Computed values

CaH$_2$ [Fm$\bar{3}$m], at 16 GPa
functional: PET-MAD-S 1.6+D3(BJ) (machine-learned potential)
ΔH relative to P42/mnm: -300.8 meV atom⁻¹

K$_2$VSbO$_6$ [Fm$\bar{3}$m], at 9 GPa
functional: DFT (PBE)
volume per atom: 11.5 Å^3/atom

α-quartz SiO$_2$ [P3$_2$21], -2.4% uniaxial strain along [0001]
functional: BKS (force field)
energy relative to the unstrained structure: 2.467 meV atom⁻¹
uniaxial tensile stress (negative in compression): -2.596 GPa

Fe$_2$Co$_3$Pd$_3$ [Fmmm]
functional: DFT (PBEsol)
volume per atom: 12.4 Å^3/atom

GeSc$_2$Te$_4$ [I$\bar{4}$m2]
functional: PET-MAD-S 1.6 (machine-learned potential)
volume per atom: 29.5 Å^3/atom

Sn3Ge5 [Pm]
functional: r²SCAN+D3(BJ)
volume per atom: 26.9 Å^3/atom

MgZn3O4 [Amm2], +2% uniaxial strain along [100]
functional: rigid-ion Morse (force field)
energy relative to the unstrained structure: 1.365 meV atom⁻¹
uniaxial tensile stress (negative in compression): 1.754 GPa

α′-Ag3In [Pm-3m], -0.8% biaxial strain in the (111) plane
functional: WC
remark: doubtful
mean density of states in a window of roughly ±0.2 eV centred on E$_F$: 0.316 states/eV per atom

Ba3Au2 [R-3], +1% biaxial strain in the (0001) plane
functional: DFT (PBEsol)
perpendicular strain ε$_⊥$ along the (0001) normal: -0.999 %

TiSiC$_2$ [R3m], -2% biaxial strain in the (0001) plane
functional: DFT (PBEsol)
volume per atom: 11.3 Å^3/atom

ordered Ta$_{0.25}$Nb$_{0.75}$O$_2$ [C2/m]
functional: DFT (PBE)
mean density of states in a window of roughly ±0.4 eV centred on E$_F$: 0.469 states/eV per atom

ordered Si$_2$Ge$_{0.5}$Sn$_{0.5}$C [Pm], Pm order with 57% unlike pairs
functional: DFT (PBE)
calculated E$_g$: 0.00 eV

SnSi2O6 [C2], on the lattice of GeSi2O6
functional: HSE03
calculated E$_g$: 5.02 eV

GaScAl2O6 [R3], -2.25% biaxial strain in the (0001) plane
functional: AM05
remark: doubtful
harmonic average of the effective mass of holes over crystal directions: 1.624 mₑ

Sr2HfTiO6 [I4/m], +2.25% biaxial strain in the (001) plane, other dimensions held
functional: DFT (PBE)
mean nearest-neighbour distance: 2.152 Å
shortest Ti–neighbor distance in the first coordination shell: 1.978 Å
longest Ti bond length in the first coordination shell: 2.023 Å

BaCa2PAs [P4mm]
functional: WC
calculated direct gap E$_g$,dir: 1.742 eV

ordered W$_{0.75}$Mo$_{0.25}$S$_2$ [Imm2]
functional: GFN1-xTB (tight binding)
remark: doubtful
electron band mass: 0.88 mₑ

Sb$_2$Te$_3$, 2D sheet, +3% biaxial strain in its plane
functional: DFT (PBE)
remark: without LO-TO splitting
ω$_{max}$(Γ): 158 cm⁻¹

MgFBr [P63/mmc], +2.4% uniaxial strain along [1-100]
functional: LAK
calculated E$_g$: 4.62 eV

Bi$_2$Se$_2$Te, 2D sheet, -1.6% biaxial strain in its plane
functional: DFT-LDA
lowest q = 0 optical phonon frequency ν$_{opt}$ (minus sign if imaginary): 42.25 cm⁻¹

marcasite FeTe$_2$ [Pnnm]
functional: r2SCAN meta-GGA
volume per atom: 21.1 Å^3/atom
lab value: volume 21.44 Å³/atom (diffraction)

ZrSnTe$_4$ [P$\bar{3}$m1], +1% biaxial strain in the (0001) plane
functional: rVV10
volume per atom: 33.0 Å^3/atom

CaMg$_2$Sb$_2$ [P$\bar{3}$m1], +1.2% biaxial strain in the (10-10) plane
functional: DFT (PBEsol)
energy relative to the unstrained structure: 1.992 meV atom⁻¹
mean in-plane normal stress in the tension-positive convention: 0.941 GPa

hcp Pd [P63/mmc], -2% biaxial strain in the (10-10) plane
functional: DFT (PBE)
volume per atom: 15.2 Å^3/atom
lab value: unstrained Pd (Fm-3m): volume 14.71 Å³/atom (diffraction)